DFT results

- Pd7InSb2 (space group I4/mmm), neutral Pd vacancy (8-fold site), 30-atom cell: r²SCAN D(E) averaged from about 0.4 eV below to about 0.4 eV above E_F 0.356 states/eV per atom
- Mg4AuCu2Ga (space group No. 12): HSE06 mean atomic volume 16.9 Å³/atom
- ScIr2In (space group Fm-3m), neutral In vacancy, 32-atom cell: r²SCAN average nearest-neighbor outward relaxation at the defect site -0.053 Å, maximum host-atom displacement 0.053 Å
- Ti6C5F (space group No. 12), neutral carbon-site vacancy (site 2 of 3), 36-atom simulation cell, with respect to the elemental phases: PBEsol formation energy 1.93 eV
- Au2Ag12In5 (space group C2/m): PET-OMat-S (machine-learned potential) heat of formation -0.02 eV atom⁻¹
- CuPS3 (space group C2/m): r²SCAN heat of formation -0.27 eV atom⁻¹
- FePt3Ni4(010) surface (space group No. 71), 3.7 Å thick film: r2SCAN+rVV10 magnetization M 1.05 μB/atom
- Co4NiCu (space group No. 146), aluminum substituting for cobalt (next to 6 Co, 3 Cu and 3 Ni), on 1 of 16 sublattice sites: PBEsol+DMFT maximum long-time d-shell magnetic moment in the paramagnetic phase 1.016 μB, largest instantaneous d-electron local moment 1.659 μB
- Na2TaVSe4 (space group No. 187): optPBE-vdW (remark: doubtful: it includes the strain energy of another functional's geometry) heat of formation -0.91 eV atom⁻¹
- CoPt8(110) surface (space group No. 139), 11.7 Å thick film: HSE06 (remark: doubtful: it includes the strain energy of another functional's geometry) surface energy per unit area 1.99 J/m2
- SrPtAs (space group No. 187): HSEsol calculated E_gap 0.00 eV; vs experimental value: SrPtAs (P63/mmc): band gap = 0 eV (a metal, no gap)
- SnSiGe2 (space group P-3m1), (10-10) surface, 10.7 Å film, hydrogen-capped: HSE06 E_vac − E_VBM 4.65 eV
- YNbSi(100) surface (space group No. 129), 13.9 Å thick film: r2SCAN+SOC surface energy per unit area 1.87 J/m2
- MgCN2 (space group P63/mmc), (11-20) surface, 8.1 Å film: WC EA 1.81 eV
- Fe4Co (space group Fmmm): PBEsol mean atomic volume 10.9 Å³/atom
- Ag3CuIn3(0001) surface (space group No. 194), 11.2 Å thick film: r2SCAN+D3(BJ)-ATM D(E) averaged from about 0.2 eV below to about 0.2 eV above E_F 0.416 states/eV per atom
- corundum-type indium sulphide(11-20) surface, 6.6 Å thick film: HSE06 average nearest-neighbor distance 2.491 Å, slab thickness d between the centres of the outermost atoms 5.727 Å, shortest nearest-neighbor distance 2.439 Å
- SrAgTeF(100) surface (space group No. 129), 4.3 Å thick film: HISS calculated E_gap 1.82 eV
- Mg2CdZn3O6 (space group No. 6), neutral magnesium-site vacancy (site 1 of 2), supercell size: 24 atoms: DD-RSH-CAM (remark: doubtful) calculated largest gap near E_F 1.580 eV
- Nb2WSiGe (space group No. 26): r²SCAN heat of formation -0.39 eV atom⁻¹
- Mg4IrPtIn2 (space group P-6m2), (11-20) surface, 4.6 Å film: PBEsol calculated E_gap 0.00 eV
- Li3PS2O2 (space group No. 42): PBEsol heat of formation -1.63 eV atom⁻¹
- Ba3Ga2Si2 (space group No. 71), neutral argon interstitial defect, 35-atom simulation cell, with respect to the elemental phases: PBEsol formation energy 2.20 eV
- Mo4Se7S (space group No. 160): GW (G₀W₀@r2SCAN) calculated lowest direct band-gap energy E_dir 1.768 eV